With r2SCAN, from the Fermi surface, we obtain for PdV [P4/mmm, tetragonal] a direction-averaged plasma frequency of 4.54 eV. With BEEF-vdW, we obtain for Sr2Cu6P5 [I4/mmm] (compare: mixture) a BEEF-vdW formation energy of -0.444 eV atom⁻¹, a BEEF-vdW ensemble standard deviation of the formation energy of 0.079 eV atom⁻¹, an ensemble spread of the energy of decomposition into competing phases of 17 meV per atom and a fraction of ensemble samples in which its formation from the competing phases is energetically favourable of 40 %. Calculations on GeInTe3 [P-31m, trigonal] with Boltzmann equation in r2SCAN+rVV10 yield a coherence fraction κC/(κP + κC) at 300 K in vdW-corrected r2SCAN of 5.89 %, a lattice thermal conductivity anisotropy ratio κ_max/κ_min at 300 K (BTE, r2SCAN) of 2.96, a lattice contribution to the thermal conductivity along the least conducting axis at 300 K, calculated by solving the BTE with the r²SCAN functional of 0.76 W/m·K, a mean relative phonon linewidth at 300 K (dispersion-corrected r2SCAN) of 2.7 % and an orientation-averaged phonon thermal conductivity at 300 K from r²SCAN Boltzmann transport calculations of 1.75 W/m·K. Experimentally, GeInTe3 (R-3) has a thermal conductivity of 0.75 W/(m K) (polycrystal, 95% dense, 295 K, laser flash). With HSE06, we obtain for Al3As2CuSe2 [P-4m2, tetragonal] a 300 K lattice thermal conductivity (LTC) along a from the Peierls–Boltzmann equation using HSE06 of 11.52 W/m·K, a phononic thermal conductivity κph parallel to the crystallographic b axis at 300 K from the BTE at the HSE06 level of 11.52 W/m·K, a c-axis lattice thermal conductivity at 300 K from the Boltzmann transport equation with HSE06 of 5.21 W/m·K, a phonon mean free path at 50% cumulative lattice thermal conductivity at 300 K (BTE, HSE06) of 100.8 nm, an average isotopically pure lattice thermal conductivity at 300 K (BTE, HSE06) of 9.54 W/m·K and a proportion of heat-carrying phonon scattering due to 4-phonon interactions at 300 K (Peierls-Boltzmann equation, HSE06 hybrid functional) of 14.3 %. With r2SCAN, we obtain for Ag2GeHgSTe3(101) surface [P1, triclinic] (remark: perhaps lowered by a distortion) a surface formation energy of 0.2 J/m^2. With PBEsol, we obtain for Tm3B5O12 [Pmna] a dω/dP of the highest-frequency Γ-point mode of 4.27 cm⁻¹ per GPa, a −∂ln ω/∂ln V of the highest-frequency phonon at Γ of 0.75, a pressure coefficient of the highest-frequency Raman mode of 4.00 cm⁻¹ per GPa, a min. mode Gruneisen parameter at Γ (wavenumbers over 50 cm⁻¹) of 0.42, a hydrostatic bulk modulus of 204 GPa and a highest Γ-point phonon frequency without LO–TO splitting of 1158 cm^-1. Calculations on Cu3Au-type Ir3Ti with r2SCAN yield a volume per atom of 14 Å3/atom. In experiments on it, the volume is 14.21 Å³/atom (diffraction). Calculations on hexagonal H3LaO3 with r2SCAN yield a calculated energy gap of 4.3 eV.